Simulation summary

ZrHf4C5 (I4/mmm, No. 139), ε_biax = +1.5% in the (001) plane
functional: DFT (r2SCAN)
density of states within about 0.2 eV of the Fermi level: 0.111 states/eV per atom
energy relative to the unstrained cell: 9.447 meV/atom
mean in-plane stress, positive in tension: 8.116 GPa

titanium(IV) oxide (Fd-3m, No. 227), ε_[001] = -1.6%, uniaxial
functional: Buckingham (force field)
volume: 25 Å³ per atom
experiment: unstrained TiO2 (P42/mnm): volume = 10.39 Å³/atom (300 K, diffraction)

Zn3MgS2Se2 (Pm, No. 6), under +1.2% shear between [001] and [100]
functional: HSE06+D3(BJ)
calculated smallest direct gap: 2.711 eV

AlInN2 (Pmn21, No. 31), ε_biax = +3% in the (001) plane
functional: DFT-PBE
mean electron effective mass: 0.15 electron masses

Pd2Ge (P63/mmc), at 2.5 GPa
functional: PET-OMat-S (machine-learned potential)
volume: 15 Å³ per atom

CdZn3S2Te2 (P-4m2)
functional: DFT (LDA)
remark: doubtful
hole mass (harmonic mean over directions): 0.169 m_e

SiGeO4 (P21/c, No. 14), ε_biax = +0.75% in the (001) plane
functional: DFT-PBEsol
hole mass (harmonic mean over directions): 1.266 m_e

Si4Ge3C (P-43m, No. 215), ε_biax = -3% in the (001) plane
functional: DFT (r2SCAN)
volume: 17 Å³ per atom

In3As2Sb (P1, No. 1), ε_biax = +0.75% in the (010) plane
functional: DFT-PBEsol
remark: doubtful: it relaxed to a cell whose proportions differ from the given one's by over 8%
energy relative to the unstrained cell: 1.031 meV/atom
mean in-plane stress, positive in tension: 0.728 GPa

AgW (Pm-3m, No. 221)
functional: DFT-PBEsol
formation energy: 1.1 eV per atom

FeVO4 (Cmcm)
functional: PBE+U
net magnetic moment: 0.0 μB per atom

C15 Laves phase Pt2Ba
functional: DFT-PBE
Poisson's ratio (Hill average): 0.323
longitudinal speed of sound in a polycrystal: 3.452 km/s
transverse speed of sound in a polycrystal: 1.765 km/s
elastic Debye temperature: 210.0 K

wurtzite zinc monoselenide (P63mc, No. 186), ε_biax = +2% in the (0001) plane
functional: DFT-PBEsol
volume: 23 Å³ per atom
experiment: unstrained ZnSe (P63mc): volume = 22.39 Å³/atom (diffraction)

Pb2ZrSnO6 (Fm-3m)
functional: DFT (r2SCAN)
density: 8.555 g/cm³
mean distance to the nearest neighbour: 2.221 Å
lattice constant a: 8.239 Å
mean distance from the Pb site to its 12 nearest neighbours: 2.913 Å

Ga3InP3Sb (Pmm2, No. 25), ε_[100] = -1.2%, uniaxial
functional: GFN1-xTB (tight binding)
energy relative to the unstrained cell: 1.030 meV/atom
uniaxial stress, positive in tension: -1.112 GPa

NaCl-type lanthanum monoselenide
functional: rev-vdW-DF2
remark: without LO-TO splitting
highest zone-center phonon frequency: 182 cm⁻¹